First-principles data

Si₅C₃ in P4̄3m (-3% biaxial strain parallel to (001)) was studied in non-SCC DFTB (tight binding), where its volume equals 14.2 Å³ per atom.
BaSe in Fm3̄m (constrained to the BaS lattice) was studied in GGA-PBE, where its shear modulus (Hill average) equals 24.95 GPa, its Young's modulus (Hill average) equals 65.19 GPa, its elastic constant C11 equals 130.3 GPa, its elastic constant C12 equals 18.98 GPa and its elastic constant C44 equals 13.59 GPa.
Sc2Pd3Al3 in P-4m2 (+1.5% biaxial strain in the (001) plane) was studied in GGA-PBE, where its density of states within about 0.2 eV of the Fermi level equals 0.769 states/eV per atom.
Within LDA, ordered Hf₀.₅Ti₀.₅O₂ in I4₁/a is found to have an energy relative to the Pc structure of 2.26 meV/atom.
Within PET-OMat-S (machine-learned potential), LiAgB₂C₂ in P3̄m1 (remark: without LO-TO splitting) is found to have a highest zone-center phonon frequency of 1081 cm⁻¹.
Within r²SCAN, SiS2 in P6222 is found to have a hole mass (harmonic mean over directions) of 0.961 m_e.
SrAl₂Ge₂ in P3̄m1 was studied in r²SCAN, where its formation energy equals -0.49 eV per atom.
Within vdW-DF, PbGe₂SnTe₅ in P3m1 (under an applied pressure of 2 GPa) is found to have a volume of 32.5 Å³ per atom.
Within LAK, TiO₂ in P3₂21 (constrained to the SnO₂ lattice) is found to have a hole mass (harmonic mean over directions) of 2.095 m_e. As measured, unstrained TiO2 (anatase, I41/amd) has a hole mass of 0.8 m_e (298 K).
Within LDA, CaZnO2 in P3m1 (-1.5% biaxial strain in the (11-20) plane) is found to have a lattice constant a of 3.440 Å, a lattice constant c of 5.295 Å, a density of 4.135 g/cm³, a mean distance to the nearest neighbour of 1.995 Å, a shortest distance from Zn to its first shell of neighbours of 1.911 Å and a longest distance from Zn to its first shell of neighbours of 2.062 Å.
Cd2SnSiO6 in R3 was studied in GGA-PBE (remark: doubtful), where its hole mass (harmonic mean over directions) equals 2.381 m_e.
Ga2AsBr in R3m was studied in PBE+SOC, where its theoretical smallest direct gap equals 1.128 eV.
anti-K2NiF4-type Ca₄Sb₂O (-3% biaxial strain parallel to (001)) was studied in PBE+D4, where its volume equals 24.4 Å³ per atom. Measurements on unstrained Ca4Sb2O (I4/mmm) find a volume of 25.53 Å³/atom (diffraction).
VO₂ in I4₁/amd was studied in GGA-PBE, where its volume equals 11.0 Å³ per atom. When VO2 (P21/c) is measured, the volume is 9.79 Å³/atom (diffraction).
Within GGA-PBEsol, K2Hg3Te4 in P-43m (at 1 GPa) is found to have a lattice constant a of 6.956 Å, a density of 5.872 g/cm³, a mean distance to the nearest neighbour of 2.981 Å and a mean distance from the Hg site to its 4 nearest neighbours of 2.994 Å.
Within SevenNet-l3i5 (machine-learned potential), Gd₂O₃ in P4̄m2 is found to have a bulk modulus of 111 GPa. When Gd2O3 (cubic C-type, Ia-3) is measured, the bulk modulus is 188 GPa (pressure derivative fixed at 4).
KNaGeAs₂ in Ima2 (-1.5% biaxial (001) strain at constant perpendicular cell length) was studied in GGA-PBE, where its energy relative to the unstrained cell equals 2.533 meV/atom and its mean in-plane stress, positive in tension equals -0.892 GPa.
AgAuCd₂Sb₂ in R3m was studied in PET-OMat-S (machine-learned potential) (remark: doubtful: it relaxed to a cell whose proportions differ from the given one's by over 8%), where its formation energy equals -0.01 eV per atom.
Within GGA-PBE, NiGa2Se4 in I-42m (-0.5% biaxial strain in the (001) plane) is found to have a strain normal to the (001) plane of 0.493 %.
TiTaSiGe in Pmm2 was studied in PET-OMat-S (machine-learned potential), where its formation energy equals -0.33 eV per atom.
ordered Sn₀.₆₂₅Si₀.₃₇₅ in P3m1 was studied in SevenNet-l3i5 (machine-learned potential), where its formation energy equals 0.17 eV per atom.
Within PBE0, Cu₂InAlO₄ in C2/m is found to have a theoretical band gap of 2.92 eV.
Within PET-OMat-S (machine-learned potential), BaCdOSe in Cmcm is found to have a volume of 24.1 Å³ per atom.
L12 MnNi₃ was studied in MACE-MPA-0 (machine-learned potential), where its formation energy equals -0.13 eV per atom.
LaYIn2O6 in P3m1 (at 9 GPa) was studied in mBJ, where its mean electron effective mass equals 0.48 electron masses.
Within GGA-PBE, Ni3Cu3Sn2 in R-3m is found to have a formation energy of -0.06 eV per atom.
Within GGA-PBE, HfZrTi2O8 in P-4m2 is found to have a formation energy of -3.15 eV per atom.
NbMoV₂O₈ in Pmmm (-1.6% biaxial strain parallel to (001)) was studied in GGA-PBE, where its lattice constant a equals 2.877 Å, its lattice constant b equals 6.563 Å, its lattice constant c equals 6.802 Å, its density equals 5.415 g/cm³, its mean distance to the nearest neighbour equals 1.953 Å and its shortest distance from Nb to its first shell of neighbours equals 1.978 Å.
Within GGA-PBE, Mg₃ZnSi₂O₈ in R3̄m (+0.8% biaxial strain parallel to (0001)) is found to have an energy relative to the unstrained cell of 1.280 meV/atom and a mean in-plane stress, positive in tension of 2.914 GPa.
fcc Au was studied in WC, where its volume equals 17.1 Å³ per atom. When it is measured, the volume is 16.96 Å³/atom (diffraction).
Within GGA-PBE, FeO₂ in Fd3̄m is found to have a volume of 10.7 Å³ per atom. In experiments on FeO2 (P1), the volume is 14.21 Å³/atom (diffraction).
InGaAlP3 in P3m1 (+2% biaxial strain in the (0001) plane) was studied in WC, where its mean electron effective mass equals 0.11 electron masses.